Simulation summary

When LiCa2Mg (Fm-3m, no. 225) is calculated with PBE, the volume is 31.4 Å³ per atom.
When NbW2Mo (Pmmm, no. 47) is calculated with PBE, the density of states within about 0.4 eV of the Fermi level is 0.465 states/eV per atom.
We ran PBEsol on Li4Cl3Br (C2/m, no. 12) (under +3% of biaxial strain in the (001) plane ({311} on the underlying cubic axes)) and found that its lattice constant a is 12.44 Å, its lattice constant b is 3.753 Å and its lattice constant c is 6.249 Å.
When a neutral nitrogen vacancy defect in willemite-II Si3N4 (28-atom cell) is calculated with r²SCAN, the net spin moment of the cell is 1 μB and the largest spin moment on one atom is 0.049 μB.
We ran PBE on the (11-20) surface of TiTaAlC (P-3m1, no. 164) (4.6 Å film) and found that its theoretical band gap is 0.00 eV.
When ZrTiN2 (P4/mmm, no. 123) is calculated with LDA, the density of states within about 0.4 eV of the Fermi level is 0.390 states/eV per atom.
We ran PBEsol on the (0 0 1) surface of Ruddlesden-Popper Ba2PbO4 (13.3 Å film) and found that its theoretical smallest direct gap is 1.647 eV.
We ran HSE06@PBE on the (1 0 0) surface of CsAuO (Cmcm, no. 63) (11.6 Å film) and found that its theoretical band gap is 2.24 eV.
When In2TeSe (Cm, no. 8) is calculated with HSE06@PBE, the theoretical band gap is 0.69 eV.
We ran LDA on As4S2Se2Br3Cl (Pm, no. 6) (remark: doubtful: it includes the strain energy of another functional's geometry) and found that its energy of mixing from As2SSeBr2 and As2SSeCl2 in the P21/m structure is 0.482 meV/atom.
We ran PBE on the (0 0 1) surface of HfTiO4 (C2/m, no. 12) (19.5 Å film) and found that its surface energy is 1.13 J/m².
We ran rev-vdW-DF2 on an atomically thin sheet of CuSnO2 (P4mm, no. 99) (3 layers) (remark: doubtful) and found that its work function is 5.44 eV.
We ran r²SCAN on tantalum at the zirconium position in Hf2Zr2CN3 (R-3m, no. 166) (1 in 8) and found that its density of states within about 0.4 eV of the Fermi level is 0.266 states/eV per atom.
We ran PBEsol on neutral tungsten on the silicon site in WSiC2 (P63mc, no. 186) (32-atom cell) and found that its density of states within about 0.4 eV of the Fermi level is 0.402 states/eV per atom.
When an atomically thin sheet of BiSbTe3 (R3m, no. 160) (1 layer) is calculated with HSE06@PBE (remark: doubtful), the electron affinity is 4.07 eV.
When the (100) surface of InAl2Sb3 (I-4m2) (8.9 Å film) is calculated with r²SCAN+D4, the ionization energy is 4.97 eV.
We ran PET-OMAD-S (machine-learned potential) on ScZr3Si4 (Imm2, no. 44) and found that its volume is 17.3 Å³ per atom.
We ran AM05 on the (11-20) surface of Sn4GeSeTe4 (R3m, no. 160) (4.3 Å film) (remark: doubtful: it includes the strain energy of another functional's geometry) and found that its surface energy is 0.21 J/m².
When the (0 0 1) surface of YNbO4 (P2/c, no. 13) (10.5 Å film) is calculated with PBE (remark: doubtful: it includes the strain energy of another functional's geometry), the surface energy is 0.74 J/m².
When an atomically thin sheet of Cu3Bi2 (P-3m1, no. 164) (2 layers) is calculated with PBE+D3(BJ) (remark: doubtful), the density of states within about 0.2 eV of the Fermi level is 0.396 states/eV per atom.
We ran BLYP on a neutral F interstitial in AlF3 (Pm-3m) (32-atom cell) and found that its net spin moment of the cell is 1 μB and its largest spin moment on one atom is 0.791 μB.
We ran r²SCAN on an atomically thin sheet of BiSbS3 (P21/m, no. 11) (1 layer) (remark: doubtful: it includes the strain energy of another functional's geometry) and found that its formation energy is -0.32 eV per atom.
We ran r²SCAN on CoNi4Al2Si3 (Amm2, no. 38) and found that its density of states within about 0.4 eV of the Fermi level is 0.367 states/eV per atom.
We ran PBEsol on the (111) surface of NaTh3 (Pm-3m) (5.7 Å film) and found that its work function is 3.52 eV.
When ZrSnS2Se2 (Cm, no. 8) is calculated with PBE+D3(BJ), the formation energy is -0.92 eV per atom.
When LiNaAg2O2 (C2/c, no. 15) is calculated with PBE, the lattice constant a is 11.24 Å, the lattice constant b is 6.015 Å and the lattice constant c is 5.833 Å.
We ran r²SCAN+D4 on a neutral Te vacancy in wurtzite MgTe (P63mc) (36-atom cell, Te-rich) (remark: doubtful: it includes the strain energy of another functional's geometry) and found that its formation energy is 4.37 eV.
We ran PBE+D3(BJ) on an atomically thin sheet of VPBr (P63mc, no. 186) (1 layer) and found that its magnetic moment is 0.15 μB per atom.
When the (1 0 0) surface of HfTiGe2Si2 (C2, no. 5) (4.4 Å film) is calculated with PBEsol, the work function is 4.28 eV.
When the (1 0 0) surface of IrCo2Pt (I-4m2, no. 119) (7.3 Å film) is calculated with PBE, the magnetic moment is 1.07 μB per atom.
We ran PBEsol on the (1 1 0) surface of CoNiSi2 (Pmc21, no. 26) (8.2 Å film) and found that its mean distance to the nearest neighbour is 2.225 Å, its distance between the film's outermost nuclei is 6.766 Å and its shortest distance between two atoms is 2.193 Å.
Experiment gives Cs2TiCl6 (Fm-3m) an optical gap of 2.54 eV (film, optical absorption onset). When vacancy-ordered double perovskite Cs2TiCl6 is calculated with PBEsol, the theoretical widest gap near the Fermi level is 2.242 eV and the theoretical gap between filled and empty levels is 2.242 eV.